## rhombohedral Al8Mn5, substitutional antimony impurity at the aluminum site (Sb(Al)) (next to 7 Al and 5 Mn), 1 out of 16
DFT-r2SCAN results
cell length a: 12.94 Å
unit-cell edge length c: 7.955 Å
mean dopant–neighbour distance over the 12 closest atoms: 2.888 Å
ΔV_atom/V_atom: 3.122 %

## ordered Ga0.4Al0.6N (space group C2/m, no. 12), substitutional sulfur impurity at the nitrogen site (S(N)) (site 2 of 3), 1 out of 20
DFT-r2SCAN results
cell length a: 9.402 Å
b-axis lattice constant: 4.149 Å
unit-cell edge length c: 6.635 Å
mean dopant–neighbour distance over the 6 closest atoms: 2.283 Å
ΔV_atom/V_atom: 4.790 %

## Pt2SbSe3 (space group P-3, no. 147)
DFT-r2SCAN results
cell length a: 7.684 Å
unit-cell edge length c: 5.045 Å

## Mg5Sr (space group P4/mmm, no. 123)
DFT-r2SCAN results
cell length a: 3.638 Å
unit-cell edge length c: 12.11 Å

## Mo5B2P (space group I4/mcm)
DFT-r2SCAN results
cell length a: 5.974 Å
unit-cell edge length c: 11.08 Å
ρ: 8.941 g/cm^3
nearest-neighbor distance averaged over all atoms: 2.275 Å
average bond length from P to its 10 closest atoms: 2.585 Å
experimental value: a = 5.971, c = 11.07 Å (tetragonal Cr5B3-type (T2 phase), 300 K, powder XRD)

## TaNbN2 (space group P321)
DFT-r2SCAN results
cell length a: 5.211 Å
unit-cell edge length c: 5.821 Å

## VInF3 (space group Pm-3m), Ti substituting for V, 1 in 6
DFT-r2SCAN results
cell length a: 4.185 Å
mean dopant–neighbour distance over the 6 closest atoms: 2.110 Å
ΔV_atom/V_atom: 0.696 %

## RbLaS2 (space group R-3m)
DFT-HSE06 results
cell length a: 4.306 Å
unit-cell edge length c: 22.98 Å
ρ: 3.895 g/cm^3
nearest-neighbor distance averaged over all atoms: 3.033 Å
shortest interatomic distance d_min: 2.913 Å
experimental value: a = 4.292, c = 22.89 Å (α-NaFeO2 type, X-ray diffraction)

## 1T-ZrTe2 (space group P-3m1, no. 164), substitutional gallium impurity at the zirconium site (Ga(Zr)), 11.1% Ga-doped
r2SCAN+D3(BJ) results
cell length a: 3.992 Å
unit-cell edge length c: 6.655 Å
mean dopant–neighbour distance over the 6 closest atoms: 2.854 Å
ΔV_atom/V_atom: -0.391 %

## Ti2HfGeO8 (space group Cm, no. 8), substitutional indium impurity at the titanium site (In(Ti)) (5-fold site), 1 out of 6
DFT-HSE06 results
cell length a: 12.37 Å
b-axis lattice constant: 3.833 Å
unit-cell edge length c: 6.611 Å
mean dopant–neighbour distance over the 5 closest atoms: 2.137 Å
ΔV_atom/V_atom: 2.809 %

## PtRh2S4 (space group I41/amd), Bi substituting for S, 1 in 16
DFT-r2SCAN results
cell length a: 7.028 Å
unit-cell edge length c: 9.969 Å
mean dopant–neighbour distance over the 4 closest atoms: 2.665 Å
ΔV_atom/V_atom: 2.671 %

## Cu4Sc3Si4 (space group C2/m, no. 12)
DFT-r2SCAN results
cell length a: 7.507 Å
b-axis lattice constant: 13.02 Å
unit-cell edge length c: 3.941 Å

## chalcopyrite GaAgS2
DFT-r2SCAN results
cell length a: 5.752 Å
unit-cell edge length c: 10.40 Å
experimental value: a = 5.755 Å

## epsilon-InSe (space group P-6m2)
HSE06+D3 results
cell length a: 4.029 Å
unit-cell edge length c: 17.12 Å
experimental value: a = 4.005, c = 16.64 Å (X-ray diffraction)

## V2AlN (space group R-3m)
DFT-r2SCAN results
cell length a: 2.856 Å
unit-cell edge length c: 19.95 Å

## Li2BF5 (space group Fddd), Si substituting for B, 1 in 4
DFT-r2SCAN results
cell length a: 7.441 Å
b-axis lattice constant: 7.448 Å
unit-cell edge length c: 11.67 Å
mean dopant–neighbour distance over the 4 closest atoms: 1.666 Å
ΔV_atom/V_atom: 3.361 %

## NiHf3Ge2 (space group Pnma, no. 62)
DFT-r2SCAN results
cell length a: 10.63 Å
b-axis lattice constant: 3.861 Å
unit-cell edge length c: 10.31 Å
ρ: 11.60 g/cm^3
nearest-neighbor distance averaged over all atoms: 2.512 Å
shortest interatomic distance d_min: 2.354 Å

## AgAuSr (space group Pnma, no. 62), substitutional barium impurity at the strontium site (Ba(Sr)), 1 out of 8
DFT-r2SCAN results
cell length a: 7.638 Å
b-axis lattice constant: 4.763 Å
unit-cell edge length c: 8.322 Å
mean dopant–neighbour distance over the 16 closest atoms: 3.589 Å
ΔV_atom/V_atom: 1.365 %

## AlIn2P2Sb (space group Cm, no. 8)
DFT-r2SCAN results
cell length a: 7.344 Å
b-axis lattice constant: 12.58 Å
unit-cell edge length c: 4.241 Å

## RaI4 (space group P-1)
DFT-PBEsol results
cell length a: 5.837 Å
b-axis lattice constant: 8.680 Å
unit-cell edge length c: 9.015 Å
ρ: 5.728 g/cm^3
nearest-neighbor distance averaged over all atoms: 3.135 Å
shortest interatomic distance d_min: 2.812 Å

## NbRhCu4 (space group F-43m)
DFT-r2SCAN results
cell length a: 6.726 Å

## Al4Co5Ti (space group P4/mmm, no. 123)
DFT-PBEsol results
cell length a: 2.870 Å
unit-cell edge length c: 14.04 Å

## ordered Hg0.25Zn0.75S (space group Pm, no. 6)
DFT-HSE06 results
cell length a: 6.428 Å
b-axis lattice constant: 3.904 Å
unit-cell edge length c: 6.807 Å

## Sn4ZnCu3Sr2 (space group P-4m2, no. 115)
DFT-r2SCAN results
cell length a: 4.498 Å
unit-cell edge length c: 11.12 Å